Formula  Space group  System  Method  Remark  Result  measured
alpha-MnS  -  at 3 GPa  LDA  not the ground state; without LO-TO splitting  highest zone-center phonon 300 cm-1  MnS (rock salt, Fm-3m) at ambient pressure: highest zone-centre phonon 185 cm⁻¹ (infrared reflectance)
RbKMnF4  I4mm  +3% biaxial strain in the (100) plane  PBE  -  volume 19 Å³/atom  -
cubic LaTiO3  Pm-3m  -  MACE-MPA-0 (machine-learned potential)  -  formation energy -3.3 eV/atom  -
S2Sn  Pa-3  -  LDA  doubtful: it includes the strain energy of another functional's geometry  formation energy -0.3 eV/atom  S2Sn (trigonal, P-3m1): formation enthalpy -168 kJ/mol, or -0.58 eV/atom
As2Ga3P  P3m1  +0.75% biaxial strain in the (0001) plane  GFN1-xTB (tight binding)  -  lowest optical phonon at the zone centre (negative if imaginary) 46.98 cm⁻¹  -
La2MoSbSe2  P-4m2  -  LDA  -  density of states within about 0.2 eV of the Fermi level 0.764 states/eV per atom  -
Al3As3GaP  Pm  on the lattice of InAl3PAs3  LDA  -  calculated smallest direct gap 1.090 eV  -
bcc In  -  -  PBEsol  -  volume 26 Å³/atom  In (I4/mmm): volume 26.14 Å³/atom (diffraction)